## Y2AlSi2 in Immm, (100) surface, 8.1 Å film
PBEsol results
vacuum work function: 3.68 eV

## tetragonal Th8Cd3Cu in P422, Au_Cd defect (site 3 of 3), 1 in 6
PBEsol results
substitutional energy: -1.08 eV

## rock-salt cesium chloride, K_Cs defect, 1 in 16
HSE06@PBE results
calculated maximum bandgap in the neighbourhood of the Fermi energy: 6.142 eV
calculated occupied-unoccupied gap: 6.142 eV
experiment: undoped CsCl (Pm-3m): band gap = 8.1 eV

## orthorhombic PtNi3Al4(1 0 0) surface in Cmmm, 11.6 Å film
MACE-MPA-0 (machine-learned potential) results
E_surf: 1.93 J m⁻²

## orthorhombic GaB3As3Sb in Pmm2, neutral V_B defect (site 2 of 3), 32-atom cell
PBEsol results
average outward displacement of the defect's nearest neighbors: -0.107 Å
largest displacement of a host atom: 0.185 Å

## CaTi2O4 in Cmcm
revPBE results
V/N: 11.2 A^3/atom
experiment: volume = 10.87 Å³/atom (diffraction)

## monoclinic KTl2Li3I3Br3 in Cm
PET-MAD-S 1.6 (machine-learned potential) results
ΔE_f: -1.45 eV atom⁻¹

## monoclinic Sc6Al3InN10 in Pm
PBEsol results
ΔE_f: -1.57 eV atom⁻¹